When CrB₂O₄ in C2/c, No. 15 is calculated with r2SCAN+U shifted to the HSE06 gap, the direct-transition absorption onset at α = 1 × 10⁴ cm⁻¹ is 3.53 eV, the calculated absorption onset energy minus bandgap is 0.24 eV, the direct-transition absorption onset at α = 10 × 10⁴ cm⁻¹ is 6.82 eV, the optical absorption coefficient for vertical transitions at a wavelength of 589 nm is 0.00 per μm and the ideal solar cell efficiency for a 0.5 μm thick absorber with direct absorption only is 1.1 %.
When hcp Pr in P63/mmc is calculated with r²SCAN, the V/N is 37.4 Å3/atom. In the lab, Pr (P63/mmc) shows a volume of 34.51 Å³/atom (diffraction).
We ran r²SCAN on the 119Sn Mössbauer spectrum of BaPdSn in P21/c and found that its Sn Mössbauer isomer shift with respect to CaSnO₃ or SnO₂ is 1.94 mm/s, its Sn quadrupole splitting is -1.37 mm/s, its tin electric field gradient (V_zz) is 15.0 ×10²¹ V/m² and its Sn quadrupolar asymmetry parameter η_Q is 0.79.
When CoNiPd₁₄ in Amm2, No. 38 is calculated with r²SCAN, the plasma frequency is 4.69 eV, the RMS Fermi velocity is 3.42 ×10⁵ m/s, the ρ_0λ product is 10.1 ×10⁻¹⁶ Ω m², the lowest Drude plasma frequency is 3.91 eV, the Drude plasma energy (maximum over directions) is 5.26 eV and the electrical resistivity times electron mean free path (ρ·λ) for transport along the best axis is 8.20 ×10⁻¹⁶ Ω m².
When C₄H₁₂CoN₂O₆S₂ in P2₁/c, No. 14 is calculated with r2SCAN+rVV10, the C11 is 47.6 GPa, the C12 is 14.5 GPa, the C13 is 14.1 GPa, the C22 is 27.4 GPa, the C23 is 20.7 GPa and the C33 is 44.7 GPa.
We ran r²SCAN on Ca₈Ag₂Si in Cm, No. 8 and found that its net magnetic moment μ is 0.04 μB/atom.
We ran r²SCAN on Pb₆(BAs₄O₁₆)(AsO₄) in P4̄, No. 81 and found that its mean Bader effective charge Q_B of Pb is 1.52 e, its mean Bader effective charge Q_B of B is 2.45 e, its mean Bader effective charge Q_B of As is 2.80 e and its mean Bader effective charge Q_B of O is -1.28 e.
We ran r²SCAN on AgCd2AlO4 in I-42m and found that its ratio of bulk modulus to shear modulus is 5.37, its longitudinal sound velocity v_L is 4.78 km/s, its shear sound velocity is 1.85 km/s, its average sound velocity is 2.10 km/s, its characteristic Debye temperature Θ is 257 K and its κ_ph,min is 0.80 W/(m K).
We ran r²SCAN on Ti2CuGa3 in Fmmm and found that its copper electric field gradient (V_zz) is -0.13 ×10²¹ V/m², its Cu quadrupolar asymmetry parameter η_Q is 0.98, its size of the Cu NMR quadrupolar coupling C_Q is 0.718 MHz and its highest zero-field quadrupole resonance frequency of the Cu nuclei is 0.413 MHz.
We ran r²SCAN on Ta2NiGe in P-1 and found that its Re(ε) at 633 nm is 4.2 and its absorptive part ε_2 of the complex permittivity for 633 nm light is 21.
We ran r2SCAN+U on Ba₂TaWO₆ in Fm3̄m, No. 225 and found that its m_e* is 0.64 m₀.
When LaY4P5 in Immm is calculated with r²SCAN (remark: metallic, and in good metals electrons carry most of the heat), the ratio of bulk modulus to shear modulus is 1.45, the longitudinal sound velocity v_L is 6.06 km/s, the shear sound velocity is 3.63 km/s, the average sound velocity is 4.02 km/s, the characteristic Debye temperature Θ is 415 K and the κ_ph,min is 0.89 W/(m K).
When KLiRuF6 in P312 is calculated with r²SCAN, the Bader volume averaged over K sites is 20.2 Å³, the Bader volume averaged over Li sites is 3.0 Å³, the Bader volume averaged over Ru sites is 10.7 Å³ and the Bader volume averaged over F sites is 15.7 Å³.
We ran r²SCAN on KCu4(PO4)3 in P-1 and found that its ΔE_f is -1.78 eV/atom.
When Ca₂MgMn₂O₈·2H₂O in P1̄, No. 2 is calculated with r2SCAN+U, the m_h* (20° from a*) is 11 m₀, the m_h* (14° from b) is 17 m₀ and the m_h* (12° from c*) is 41 m₀.
We ran HSE on FrUI6 in C2 and found that its calculated smallest direct band-gap energy E_g,dir is 1.74 eV.
When Y₂Ir₄Ge₃Si in P4̄m2, No. 115 is calculated with r²SCAN, the total DOS at the Fermi energy calculated with SOC is 0.49 per eV per atom.
When Rb₂TlMnCl₆ in P1̄, No. 2 is calculated with r2SCAN+U+rVV10, the maximum sphere-projected spin moment is 4.31 μB.
When Ca₂Ag₂Zn in P4/mbm, No. 127 is calculated with r²SCAN, the number of electrons in occupied 4d states per Ag atom is 9.9, the centroid of the occupied Ag 4d PDOS (E_F = 0) is -5.28 eV, the number of electrons in occupied 3d states per Zn atom is 10 and the centroid of the occupied Zn 3d PDOS (E_F = 0) is -7.27 eV.
We ran r2SCAN+rVV10 on CaSn₂Bi in P4/mmm, No. 123 and found that its CIELAB lightness is 91, its CIELAB a* (+ red, − green) is -1, its b* coordinate in CIELAB colour space is 4 and its CIE 1976 a,b chroma is 4.
When LaPt₂CuZn in I4̄m2, No. 119 is calculated with r²SCAN, the lanthanum electric field gradient (V_zz) is 9.06 ×10²¹ V/m², the La quadrupolar asymmetry parameter η_Q is 0.00, the size of the La NMR quadrupolar coupling C_Q is 45.1 MHz, the highest zero-field quadrupole resonance frequency of the La nuclei is 9.67 MHz, the copper electric field gradient (V_zz) is -0.34 ×10²¹ V/m² and the Cu quadrupolar asymmetry parameter η_Q is 0.00.
We ran r²SCAN on Y₂CoNiGe₄ in Amm2, No. 38 and found that its plasma frequency is 4.47 eV, its RMS Fermi velocity is 5.55 ×10⁵ m/s, its ρ_0λ product is 14.2 ×10⁻¹⁶ Ω m², its lowest Drude plasma frequency is 2.68 eV, its Drude plasma energy (maximum over directions) is 5.30 eV and its electrical resistivity times electron mean free path (ρ·λ) for transport along the best axis is 9.98 ×10⁻¹⁶ Ω m².
When Ho₃CuSiS₇ in P6₃, No. 173 is calculated with r2SCAN shifted to the HSE06 gap (remark: 4f levels left out), the direct-transition absorption onset at α = 1 × 10⁴ cm⁻¹ is 3.25 eV, the calculated absorption onset energy minus bandgap is 0.48 eV, the direct-transition absorption onset at α = 10 × 10⁴ cm⁻¹ is 3.81 eV, the optical absorption coefficient for vertical transitions at a wavelength of 589 nm is 0.00 per μm and the ideal solar cell efficiency for a 0.5 μm thick absorber with direct absorption only is 2.4 %.
We ran r2SCAN+U on SrCaMnNbO₆ in I4̄m2, No. 119 and found that its shortest Mn–O bond length is 1.90 Å, its shortest Nb–O bond length is 1.96 Å, its shortest Ca–O bond length is 2.74 Å and its shortest Sr–O bond length is 2.74 Å.
When Ta₅W₄Au in P4/mmm, No. 123 is calculated with r²SCAN, the Bader volume averaged over Ta sites is 14.7 Å³, the Bader volume averaged over W sites is 18.9 Å³ and the Bader volume averaged over Au sites is 21.2 Å³.
We ran r²SCAN on Sc₂InSe in R3m, No. 160 and found that its plasma frequency is 3.11 eV, its RMS Fermi velocity is 3.88 ×10⁵ m/s, its ρ_0λ product is 20.8 ×10⁻¹⁶ Ω m², its lowest Drude plasma frequency is 2.52 eV, its Drude plasma energy (maximum over directions) is 3.37 eV and its electrical resistivity times electron mean free path (ρ·λ) for transport along the best axis is 17.7 ×10⁻¹⁶ Ω m².
When NbIr₃ in Pm3̄m, No. 221 is calculated with r²SCAN, the number of electrons in occupied 4d states per Nb atom is 4.1, the centroid of the occupied Nb 4d PDOS (E_F = 0) is -3.83 eV, the number of electrons in occupied 5d states per Ir atom is 7.9 and the centroid of the occupied Ir 5d PDOS (E_F = 0) is -3.64 eV.
When V₃AuC in Pm3̄m, No. 221 is calculated with r²SCAN, the unscreened free-carrier plasma energy ħω_p is 1.67 eV, the energy of the lowest plasmon mode is 11.18 eV, the percentage of solar radiation absorbed by an opaque slab is 44 %, the daylight transmission at 10 nm thickness is 19 % and the mean interband ε″ (800–2500 nm) is 39.
When CaYRh₂ in P4/mmm, No. 123 is calculated with r²SCAN, the unscreened free-carrier plasma energy ħω_p is 5.76 eV, the minimum unscreened ħω_p over polarizations is 5.62 eV, the energy of the lowest plasmon mode is 10.36 eV, the −ε′/ε″ (633 nm) is 0.57, the percentage of solar radiation absorbed by an opaque slab is 38 % and the daylight transmission at 10 nm thickness is 42 %.
We ran r2SCAN+rVV10 on Cs3TlCu2Br8 in P-3m1 and found that its shortest Cu–Br bond length is 2.29 Å, its shortest Tl–Br bond length is 2.87 Å and its shortest Cs–Br bond length is 3.42 Å.
When Mn₂Pd₆Cu in P4₂/mnm, No. 136 is calculated with r²SCAN, the C11 is 265 GPa, the C12 is 82.0 GPa, the C13 is 138 GPa, the C33 is 199 GPa, the C44 is 82.5 GPa and the C66 is 26.9 GPa.
When ScAgAuAl in F-43m is calculated with r²SCAN, the Re(ε) at 633 nm is -2.6 and the absorptive part ε_2 of the complex permittivity for 633 nm light is 18.